r²SCAN+D3(BJ) predicts that Ga₂Mg₂S₅ in P3̄m1 ((0001) in-plane biaxial strain of +2%) has a volume of 20 Å³/atom.
DFT (LDA) predicts that Al₂U in Fd3̄m (remark: doubtful) has a volume of 18 Å³/atom.
r²SCAN+D3(BJ) predicts that Al3GaGe4Se4 in C2/m has a volume of 24 Å³/atom.
DFT-PBEsol predicts that Fe3B in Pnma (+1.5% uniaxial strain along [001]) has a volume of 9 Å³/atom.
SCAN predicts that Ba₂GaNbO₆ in Fm3̄m has a volume of 13 Å³/atom.
SevenNet-l3i5 (machine-learned potential) gives HfTa2SiC3 in R3m a volume of 12 Å³/atom.
SevenNet-l3i5 (machine-learned potential) predicts that EuCuSF in P4/nmm has a volume of 17 Å³/atom. Experimentally, it has a volume of 16.85 Å³/atom (diffraction).
r²SCAN+D3(BJ) gives C6H12N2PdS4 in P-1 a volume of 11 Å³/atom.
rev-vdW-DF2 predicts that Hf₂Se₇TeZr₂ in Pm has a volume of 26 Å³/atom.
r²SCAN+D3(BJ) gives Nb₃SSe in Cmcm a volume of 18 Å³/atom.
PET-OMat-S (machine-learned potential) gives AlWTiHf2N5 in Imm2 (-1% uniaxial strain along [010]) a volume of 10 Å³/atom.
PET-OMat-S (machine-learned potential) gives P₆Sr in Fddd (remark: doubtful: it relaxed to a cell whose proportions differ from the given one's by over 8%) a volume of 21 Å³/atom.
rev-vdW-DF2 gives HP1-S₂Si in P2₁/c a volume of 23 Å³/atom. As measured, S2Si (I-42d) has a volume of 21.34 Å³/atom (diffraction).
DFT-PBEsol predicts that Ga₃HfPd₄ in R3̄m has a volume of 15 Å³/atom.
DFT-PBEsol gives Nb₁₁Ta in Immm a volume of 17 Å³/atom.
DFT-r2SCAN predicts that CdGd3O in R-3m has a volume of 23 Å³/atom.
DFT-r2SCAN gives B₄Fe₄PdPt in P4/m (ferromagnetically ordered) (remark: doubtful) a volume of 10 Å³/atom.
DFT-r2SCAN predicts that AlNi₆S₂ in I4mm has a volume of 12 Å³/atom.
DFT-PBEsol predicts that RuSb₂U in P4/nmm has a volume of 21 Å³/atom.
HSE06+D3 gives H₄Si in C2/c (remark: doubtful: two programs disagree under rev-vdW-DF2) a volume of 14 Å³/atom.
PET-MAD-S 1.6 (machine-learned potential) predicts that NiAs-type NbS in P63/mmc (+1.5% uniaxial strain along [1-100]) has a volume of 16 Å³/atom. Measurements on unstrained NbS (P63/mmc) find a volume of 15.42 Å³/atom (diffraction).
SevenNet-0+D3(BJ) (machine-learned potential) gives ClGeH₂I in Pna2₁ (under 4 GPa) (remark: doubtful: it relaxed to a cell whose proportions differ from the given one's by over 8%) a volume of 19 Å³/atom.
PET-OMat-S (machine-learned potential) predicts that FeNb₂O₉Pb₃ in P3̄m1 has a volume of 14 Å³/atom.
SCAN+rVV10 gives CaMo₂O₄ in I4₁/amd a volume of 12 Å³/atom.
MACE-MPA-0 (machine-learned potential) gives Ca2Nb2O7 in C2/m (+2% biaxial strain in the (001) plane) a volume of 17 Å³/atom. In experiments on unstrained Ca2Nb2O7 (Pna21), the volume is 12.72 Å³/atom (diffraction).
DFT-r2SCAN predicts that Hg₄STe₆Zn₃ in R3m has a volume of 31 Å³/atom.
SevenNet-l3i5 (machine-learned potential) gives K₂O₉Ti₄ in C2/m (uniaxially strained by -2.4% along [010]) a volume of 14 Å³/atom.
DFT-r2SCAN predicts that Cs₂CuF₆Rb in Fm3̄m has a volume of 19 Å³/atom.
MACE-MPA-0 (machine-learned potential) predicts that chalcopyrite InLiSe₂ has a volume of 27 Å³/atom.
AM05 gives MnMoP₂ in P6₃/mmc a volume of 13 Å³/atom.
r²SCAN+rVV10 predicts that Se₈SnVW₂ in P3m1 has a volume of 22 Å³/atom.
DFT-r2SCAN gives rhombohedral perovskite AlBiO₃ ((112̄0) in-plane biaxial strain of -1%) a volume of 11 Å³/atom.